First-principles data

At the PBEsol+DMFT level, the Sc-Mn-Co-Al compound Sc2Mn2CoAl in C2/m shows a largest lasting moment of a d shell in the paramagnet of 1.097 μB, a largest instantaneous moment of a d shell of 2.292 μB and a mass enhancement of the quasiparticles of 2.019.
According to r2SCAN, the point defect Se_{Sb} (q = 0) (site 2 of 2) in Ge3Sb2Se2Te4 in Cm (33-site supercell, all Δμ = 0 relative to the elemental phases) (remark: doubtful: it includes the strain energy of another functional's geometry) has a formation energy of 0.9 eV.
At the HSE06 level, the (101) surface plane of Y-Rh-Sn compound Y3Rh2Sn in P4/mmm (9.7 Å thick layer) shows a calculated band gap of 0.0 eV.
At the HSE12s level, the Nb-Ni-Al compound NbNiAl2 in I-4m2 shows a density of states within about 0.2 eV of the Fermi level of 0.627 states/eV per atom and a mean Fermi velocity of 4.179 10⁵ m/s.
According to r2SCAN, the (10-10) surface plane of barium nickel silicide BaNi2Si in P6_3/mmc (13.9 Å thick layer) has a density of states within about 0.2 eV of the Fermi level of 0.719 states/eV per atom.
According to GAM, RaCuB2O5 in C2 has a largest spin moment on one atom of 0.549 μB.
At the AM05 level, the point defect Zn_{Al} in cubic double perovskite Sr2AlNbO6 (substituted fraction x = 1/4) (remark: doubtful) shows a net spin moment of the cell of 0.974 μB.
According to HSE06, O substituting for Cl (next to 2 Mn) in Fr2MnCl4 in I4/mmm (1 in 16) has a calculated widest gap near the Fermi level of 2.783 eV, a calculated gap between filled and empty levels of 2.783 eV, a net spin moment of the cell of 1 μB and a largest spin moment on one atom of 4.554 μB.
According to r2SCAN+rVV10, the (11-20) surface plane of lanthanum copper indium oxide LaCu2InO4 in P-3m1 (3.6 Å thick layer) has an ionization energy of 4.4 eV.
According to TASK, a slab cut parallel to the (100) plane of Fe-Ir compound Fe3Ir (~8 Å slab cut parallel to {0001} of the hexagonal parent structure, with Ru occupying the outermost Fe sites) has a magnetic moment of 1.0 μB per atom.
At the vdW-DF-cx level, the (10-10) surface plane of Hf-Rh-Au-Al compound Hf3RhAu2Al3 in P-62m (5.8 Å thick layer) shows a work function of 3.2 eV.
According to HSE06, the point defect V_{S} (q = 0) (site 3 of 4) in zirconium molybdenum sulfide ZrMoS4 in P-3m1 (48-site supercell, all Δμ = 0 relative to the elemental phases) (remark: doubtful: it includes the strain energy of another functional's geometry) has a formation energy of 3.6 eV.
According to r2SCAN, Ti2V2CN3 in R-3m has a volume of 9 Å³ per atom.
At the PBEsol+DMFT level, the (101) surface plane of Ir-Co compound Ir2Co in I4/mmm (10.3 Å thick layer) shows a largest lasting moment of a d shell in the paramagnet of 0.787 μB, a largest instantaneous moment of a d shell of 1.668 μB and a mass enhancement of the quasiparticles of 1.609.
At the HSE06 level, the (001) surface plane of Mg-Ga-Al compound Mg6Ga5Al in Immm (19.2 Å thick layer) (remark: doubtful: it includes the strain energy of another functional's geometry) shows a surface energy of 0.7 J/m².
According to EAM (force field), the (11-20) surface plane of Co-Pt-Cu compound CoPt3Cu3 in R3m (6.6 Å thick layer) has a surface energy of 2.1 J/m².
According to r2SCAN, the (311) surface plane of radium silicide Ra2Si in Fm-3m (9.7 Å thick layer) has a work function of 2.0 eV.
According to r2SCAN, Li2CdGeS4 in Fmm2 has a volume of 21 Å³ per atom. Measurements on Li2CdGeS4 (Pmn21) find a volume of 21.10 Å³/atom (296 K, diffraction).
According to LDA, the yttrium manganese germanide YMn2Ge2 in Fmmm has a magnetic moment of 0.7 μB per atom.
According to HSE06, ordered MgSn0.5Ge0.5N2 in Pmn2_1 has a calculated widest gap near the Fermi level of 2.759 eV and a calculated gap between filled and empty levels of 2.759 eV.
According to r2SCAN, the Nb-Cu-Al compound Nb2Cu3Al in P6_3/mmc has a lattice constant a of 4.954 Å and a lattice constant c of 7.937 Å.
According to MACE-MPA-0 (machine-learned potential), Pt5Pd4 in Immm has a formation energy of 0.0 eV per atom.
At the optB88-vdW level, the point defect Vac_{Rh} (q = 0) (next to 8 Rh and 4 V) in V-Rh-Ga compound VRh6Ga in P4/mmm (32-site supercell, all Δμ = 0 relative to the elemental phases) (remark: doubtful: it includes the strain energy of another functional's geometry) shows a formation energy of 1.9 eV.
According to HSE06, the (100) surface plane of Pt-Zn compound PtZn3 in Pmmn (6.5 Å thick layer) (remark: doubtful: it includes the strain energy of another functional's geometry) has a surface energy of 1.0 J/m².
At the PBEsol level, ScIn5CN5 in P1 (distant dopant pair) (remark: doubtful) shows an interaction energy of the pair (negative for attraction) of -0.792 eV.
According to r2SCAN, the (110) surface plane of Au-Ag compound Au3Ag2 in P4/m (4.5 Å thick layer) has a density of states within about 0.2 eV of the Fermi level of 0.214 states/eV per atom.
According to SevenNet-l3i5 (machine-learned potential), the point defect Mn_{i} (q = 0) in rubidium manganese sulfide Rb2Mn3S4 in C2/m (36-site supercell, all Δμ = 0 relative to the elemental phases) (remark: not the ground state) has a formation energy of 0.7 eV.
According to BEEF-vdW, Mg6CdZnO8 in C2/m has a calculated widest gap near the Fermi level of 2.983 eV and a calculated gap between filled and empty levels of 2.983 eV.
According to LDA (VWN), a sheet of 2H-VSe2 in P63/mmc (2 layers) has a magnetic moment of 0.3 μB per atom.
According to r2SCAN, Ba3HfZrO7 in Cmcm has a density of 6.907 g/cm³, a mean distance to the nearest neighbour of 2.251 Å, a lattice constant a of 5.915 Å, a lattice constant b of 21.82 Å, a lattice constant c of 5.915 Å and a mean distance from Hf to its 6 nearest neighbours of 2.082 Å.
At the HSE06 level, the scandium manganese iron carbide ScMnFe2C in P4/mmm shows a density of states within about 0.4 eV of the Fermi level of 0.345 states/eV per atom, a spin polarisation near the Fermi level of -13.00 % and a largest spin moment on one atom of 3.109 μB.
At the r2SCAN+rVV10 level, a vanadium substitutional on Mo in Chevrel-phase Mo3Te4 (substituted fraction x = 1/12) (remark: doubtful: it includes the strain energy of another functional's geometry) shows a substitution energy of 0.0 eV.